Computed values

formula, space group, case, theory, result, lab value
Ga5OsTi3H, P-6, treated as non-magnetic, DFT (r2SCAN), formation energy from the elements -0.34 eV/atom, -
knock-on displacement of Al in Si (ε = −1%), -, -, VASP (LDA), threshold displacement energy 8.25 eV; Frenkel-pair formation energy EFP 4.70 eV; energy barrier for return 0.834 eV; relaxation volume Ω_rel of the pair -22.8 Å^3, -
Pb2OF2, P4_2/nmc, thallium-for-lead substitution (Tl_Pb), "r²SCAN, against HSE06's band edges", energy separation between the deepest defect level and the nearest band edge 1.37 eV; EC − ED 2.47 eV; dopant acceptor ionisation energy (Ea − Ev) 1.37 eV, -
BiAu2Pd7, C2/m, (311) slab, RPBE, ΔE_O (RPBE) 1.69 eV; ΔE_OH* (RPBE) 0.80 eV; RPBE adsorption energy of O relative to that of OH 0.89 eV, -
Ag Σ5(210) STGB with B–Be co-segregation, -, -, our DFT code (PBE), grain boundary energy -0.062 J m⁻²; ideal work of adhesion 1.58 J m⁻²; GB expansion δz 0.661 Å, -
Ni2TbGeP, I4mm, -, DFT (r2SCAN), formation energy from the elements -0.93 eV/atom, -
Cs2GeI4, Fmm2, -, r²SCAN+rVV10, mass per unit volume 4.34 g/cm3; E_compound − E_competing phases 14 meV atom⁻¹; cohesive energy 2.80 eV/atom, -
double perovskite WCoBa2O6, -, -, r²SCAN+U, largest atomic magnetic moment 2.65 μ_B; saturation magnetization 0.00 T; energy by which FM order is favored over the best competing order -7 meV per magnetic atom, "ordered moment = 2 μB (cubic double perovskite, rock-salt ordered, powder, for Co, 2 K, neutron diffraction), saturation moment per atom = 0.21 μB (in a saturating field, 1.6 K, pulsed-field magnetization)"
NiSrSi, Pnma, "(100) slab, treated as non-magnetic", DFT (r2SCAN), WF 3.07 eV, -
RbTlO2, R-3m, -, DD-r²SCANH with spin-orbit coupling, calculated electronic band gap 2.69 eV, -
BiYO4, C2/c, -, hybrid DFT (HSE06), calculated direct band gap 2.49 eV, -
CaAgSb, Pnma, (101) surface, DFT (PBE), WF 3.02 eV, -